1. KTl2AlF6 [Fm-3m]: HSE06+BSE RI at 589 nm (incl. excitons) 1.830
2. potassium silver magnesium sulfide (KAgMgS2) [P2/c, #13]: PBEsol Debye temperature from elastic wave velocities 179.8 K
3. InGeGaTe3 [P3m1, #156]: vdW-DF3-opt1 DOS within ~0.2 eV of E_F 0.423 states/eV per atom
4. BeZnPbTe3 [Cc]: HSE06 (remark: without LO-TO splitting) ω_max(Γ) 449 cm⁻¹
5. tantalum zirconium carbide (Ta4Zr2C3) [P31m, #157]: PBEsol lowest optical phonon frequency at Γ (imaginary shown as negative) 121.3 cm⁻¹
6. gold chromium indium oxide (Au2CrInO4) [C2/m, #12]: PBEsol+U (remark: not the ground state) maximum local spin moment 2.973 μ_B
7. barium molybdate [Cmcm, #63], in the SrMoO4 lattice: GW (G0W0 from PBEsol) calculated lowest direct band-gap energy E_dir 6.130 eV; vs lab value: unstrained BaMoO4 (scheelite, I41/a): optical gap = 4.47 eV (powder, ball-milled 30 min at 850 rpm, crystallite size 27 nm, UV-Vis absorption)
8. ZnCd4S3Se2 [R3m, #160]: PBEsol harmonic mean of the directional hole effective masses 0.289 mₑ, Hill-averaged shear modulus G_H 18.48 GPa, VRH Young's modulus 50.24 GPa, second-order elastic constant C11 88.78 GPa, second-order elastic constant C12 45.95 GPa
9. lithium cadmium zinc antimonide (Li2CdZnSb2) [R3m, #160]: LDA calculated lowest direct band-gap energy E_dir 0.478 eV
10. silver indium gallium sulfide (Ag2InGaS4) [I-4, #82]: HSE06 calculated lowest direct band-gap energy E_dir 1.853 eV
11. Co4Nb2Ta2SiGe3 [I-42m, #121]: PBEsol m_e* 0.26 mₑ
12. intermetallic PtAg3 [Pm-3m, #221], +2% [001] uniaxial strain: HSE06 (remark: without LO-TO splitting) ω_max(Γ) 173 cm⁻¹
13. La2Sc2InN5 [R3m]: PBEsol enthalpy of formation -1.2 eV per atom
14. Sn2Cd2P3Sb [C2, #5], +3% isotropic strain within the (010) plane: r²SCAN lattice parameter a 13.73 angstrom, b lattice parameter 5.852 angstrom, c 6.305 angstrom, density ρ 4.965 g/cm^3, ⟨d_NN⟩ 2.603 angstrom, min. Cd–1NN distance 2.599 angstrom
15. Sn2Be2PAs3 [C2, #5]: N12 cell volume per atom 21 Å³/atom
16. yttrium titanium selenide (YTiSe) [P4/nmm, #129]: LDA (remark: doubtful: it includes the strain energy of another functional's geometry) enthalpy of formation -1.0 eV per atom
17. Cs4Na4Po3Te [I4mm]: r2SCAN+SOC (remark: doubtful: it includes the strain energy of another functional's geometry) formation energy referenced to the P4/nmm phases of CsNaPo and CsNaTe 1.562 meV atom⁻¹
18. TlScGeCl6 [P312, #149]: HSE06 calculated lowest direct band-gap energy E_dir 4.334 eV
19. BaAg2GeSSe3 [P1], -1% uniaxial strain along [100]: GW (G0W0 from r2SCAN) calculated bandgap energy 1.3 eV
20. titanium gallium nitride (Ti2GaN) [R-3m, #166], applied [1-100]–[0001] shear of +1.5%: PBEsol DOS within ~0.2 eV of E_F 0.421 states/eV per atom, avg. Fermi velocity v_F 3.340 10⁵ m/s, E_strained − E_unstrained 0.918 meV atom⁻¹, shear stress σ_s 1.568 GPa
21. barium tantalum oxide (Ba2Ta2O7) [Imma, #74], applied [001]–[010] shear of +3.6%: DD-r2SCANH calculated bandgap energy 5.2 eV
22. lithium strontium silver oxide (LiSr2AgO4) [P4/mmm, #123], -3% [001] uniaxial strain: HSE06 calculated lowest direct band-gap energy E_dir 2.393 eV, E_strained − E_unstrained 6.602 meV atom⁻¹, longitudinal stress in uniaxial tension (+) or compression (−) -5.170 GPa
23. zinc hexafluorostannate [R-3, #148]: r²SCAN c 13.94 angstrom, density ρ 4.659 g/cm^3, ⟨d_NN⟩ 1.980 angstrom, min. Zn–1NN distance 2.019 angstrom, longest Zn bond length in the first coordination shell 2.019 angstrom; vs lab value: a = 5.216, c = 13.801 Å (diffraction)
24. calcium copper oxide (Ca2CuO4) [I4/mmm, #139]: optB86b-vdW DOS within ~0.2 eV of E_F 0.454 states/eV per atom
25. Ag2MgGeS2Te2 [Fmm2]: PET-OMat-S (machine-learned potential) enthalpy of formation -0.4 eV per atom
26. intermetallic Pd3Ag [Pm-3m, #221], -2.25% isotropic strain within the (001) plane: LAK DOS within ~0.2 eV of E_F 0.958 states/eV per atom
27. intermetallic SrCaPt3Zn [R3m, #160]: AM05 DOS within ~0.4 eV of E_F 0.353 states/eV per atom, formation energy referenced to the R-3m phases of Ca2Pt3Zn and Sr2Pt3Zn 7.626 meV atom⁻¹
28. intermetallic TiNbAl6 [P4/mmm, #123]: r²SCAN room-temperature resistivity 18 μΩ-cm
29. KRb3Mg4Bi4 [I4mm]: HSE06 calculated bandgap energy 0.9 eV
30. tin carbide (Sn7C) [P-43m, #215], applied [001]–[110] shear of +4.5%: LDA (remark: without LO-TO splitting) ω_max(Γ) 451 cm⁻¹
31. Zn2Sn2Se3Te [Cm, #8]: r²SCAN lowest optical phonon frequency at Γ (imaginary shown as negative) 37.45 cm⁻¹
32. β-MoB2 [R-3m]: PBEsol+DMFT max. long-lived d moment (PM state) 0.063 μ_B, instantaneous d-shell moment (maximum over sites) 1.721 μ_B, quasiparticle mass renormalization 1.076